Computed values

At the r2SCAN+rVV10 level, a (103) slab of La3Al2O7 [I4/mmm, No. 139] shows a surface energy γ of 1.58 J m⁻².
At the DFT-PBEsol level, BaInO [Pmma] shows a volumetric mass density of 6.62 g cm⁻³, an energy above the convex hull of competing phases of 72 meV/atom and a DOS at EF of 0.20 per eV per atom.
At the PBE0 level, Ca2Ti3O8 [C2/m, No. 12] shows a ΔHf of -3.29 eV atom⁻¹.
According to r2SCAN+U+rVV10, V2O5 [P4/n, No. 85] has a volumetric mass density of 3.58 g cm⁻³ and an energy above the convex hull of competing phases of -57 meV/atom. Experimentally, V2O5 (Pmmn) has a density of 3.36 g/cm³ (293 K).
According to DFT-PBEsol, Zr5Al3 [I4/mcm, No. 140] (remark: the magnetic order is undecided) has a magnetization M of 0.04 μ_B/atom.
At the r2SCAN+rVV10, from the Fermi surface level, LiSb2 [Fm-3m, No. 225] shows a mean plasma energy ħω_p of 10.03 eV.
According to DFT-r2SCAN, 2H-MoTe2 has a magnetization M of 0.00 μ_B/atom.
At the DFT-r2SCAN level, CoNi2Ga2Ge [P212121, No. 19] shows an incompressibility of 170 GPa.
At the DFT-r2SCAN level, Na2CaTi3W3FeCo5As9 [P31m] shows a ΔHf of -0.54 eV atom⁻¹.
According to DFT-HSE06, SnWO4 [Pnna] has a ΔHf of -1.83 eV atom⁻¹. When SnWO4 (phase not stated) is measured, the formation enthalpy is -1163 kJ/mol (298 K).
At the DFT-r2SCAN level, KYTe2 [R-3m, No. 166] shows a ΔHf of -1.67 eV atom⁻¹.
According to DFT-r2SCAN, FeNi2 [Immm] has a magnetization M of 1.40 μ_B/atom. In experiments on FeNi2 (alloy, Fm-3m), the saturation moment per atom is 1.444 μB (2 K, SQUID).
At the DFT-r2SCAN level, BaPt3Ge2 [P6/mmm, No. 191] shows an incompressibility of 121 GPa.
According to DFT-r2SCAN, a (10-11) slab of LiCaPO4 [P63, No. 173] (alternative termination) (remark: may be polar) has a surface energy γ of 0.89 J m⁻².
According to r2SCANh, Li2Si(CN2)3 [R-3c, No. 167] has a cell volume per atom of 9.6 A^3/atom.
At the DFT-r2SCAN level, B2 VMn shows a cell volume per atom of 13.2 A^3/atom. When it is measured, the volume is 12.19 Å³/atom (diffraction).
According to DFT-HSE06, BaAl4GeTe8 [C2, No. 5] has a calculated minimum vertical gap between the valence and conduction bands of 2.33 eV and a calculated Eg^SOC of 1.91 eV.
According to r2SCAN+U, TiO2-OI [Pbca] has a ΔHf of -3.21 eV atom⁻¹. As measured, it has a formation enthalpy of -941.8 kJ/mol (brookite, 298 K).
At the r2SCAN, with independent particles level, Pd3Pt2GaI2 [I-4m2, No. 119] shows an extinction coefficient κ of the film at a wavelength of 193 nm of 1.42 and an index of refraction of the film at 193 nm of 1.96.
According to DFT-r2SCAN, Li3CuS8 [R-3] has a calculated band-gap energy of 0.00 eV.
According to DFT-r2SCAN, In5ON4 [P-3m1, No. 164] has a ΔHf of -0.32 eV atom⁻¹.
At the DFT-r2SCAN level, Li3Bi3Te2O12 [Ia-3d, No. 230] shows a shear modulus of 50 GPa and an E-modulus of 131 GPa.
At the DFT-r2SCAN level, Mg2Sn(CN2)N2 [P-3m1] shows a ΔHf of -0.59 eV atom⁻¹.
At the DFT-r2SCAN level, LiZnGe [P-6m2, No. 187] shows a volumetric mass density of 4.99 g cm⁻³, an energy above the convex hull of competing phases of -8 meV/atom and a DOS at EF of 0.17 per eV per atom.